Calculations on NdAlGe in I41md with HSE yield a Debye temperature (Θ_D) of 367 K.
Calculations on K₄Si₂₃ clathrate with vdW-DF3-opt2 yield a formation enthalpy of -0.04 eV atom⁻¹.
Calculations on spinel ZnCr₂O₄ (lattice parameters and atomic positions from r2SCAN+U) with GLLB-SC yield a theoretical VBM–CBM gap of 3.22 eV.
With BEEF-vdW, we obtain for NiNb₂O₆ in #60 an a of 14.182 angstrom, a lattice parameter b of 5.782 angstrom and a c-axis length of 5.071 angstrom. When it is measured, a = 14.023, b = 5.677, c = 5.018 Å (columbite, orthorhombic, 300 K, Pbcn setting, powder XRD, on the paper's own axes).
With optB88-vdW, we obtain for Cs₂NaBiCl₆ in #225 a formation enthalpy of -1.88 eV atom⁻¹.
Calculations on tetragonal BiOCl in #129 with HSE06+D3 yield an a of 3.854 angstrom and a c-axis length of 7.255 angstrom. Measurements on it find a = 3.887, c = 7.354 Å (bismoclite).
With GGA-PBE, we obtain for rocksalt YbSe in #225 an isotropic modulus of rigidity of 38.8 GPa, an effective isotropic Young modulus Y of 92.5 GPa, an isotropic Poisson ratio ν of 0.193, a C11 of 131 GPa, a C12 of 10.0 GPa and a C13 of 10.0 GPa.
With revPBE, we obtain for NaSb in P21/c an atomic volume of 31.9 Å3/atom. In the lab, it shows a volume of 29.80 Å³/atom (diffraction).
Calculations on alpha-Fe₂O₃ in #167 with rVV10 yield a C33 of 256 GPa, a C44 of 61.9 GPa and a C66 of 72.4 GPa. Experiment gives it a C33 of 299.2 GPa (single crystal, 298 K, ultrasonic), a C44 of 85.69 GPa (hematite, single crystal, 298 K) and a C66 of 93.5 GPa (hematite, single crystal).
With PBE0, we obtain for zincblende CuCl in #216 an atomic volume of 20.1 Å3/atom. Experimentally, CuCl (F-43m) has a volume of 19.90 Å³/atom (diffraction).
Calculations on perovskite YTiO3 in Pnma with SCAN yield a spin moment at the Ti site of 0.65 μ_B. As measured, it has an ordered moment of 0.753 μB (for Ti, the component along the 7.6 Å axis, at 2 K, by neutron diffraction, on a powder).
With HSE, we obtain for defect chalcopyrite HgGa₂S₄ in #82 an a of 5.597 angstrom and a c-axis length of 10.325 angstrom. Experimentally, it has a = 5.507, c = 10.23 Å (tetragonal).
Calculations on antigorite (Mg₄₈Si₃₄O₈₅(OH)₆₂) with RPBE, Reuss's bound, as under hydrostatic pressure yield a B_0 of 34 GPa.
Calculations on rocksalt MnO with vdW-DF2 yield an atomic volume of 11.6 Å3/atom. In the lab, it shows a volume of 10.99 Å³/atom (diffraction).
Calculations on Sc₅Ga₃ in #193 with r²SCAN yield a cohesive energy per atom of 4.17 eV atom⁻¹.
Calculations on cotunnite-type PbBr2 in Pnma with rev-vdW-DF2 yield a formation enthalpy of -0.93 eV atom⁻¹. When it is measured, the formation enthalpy is -66.6 kcal/mol (298 K).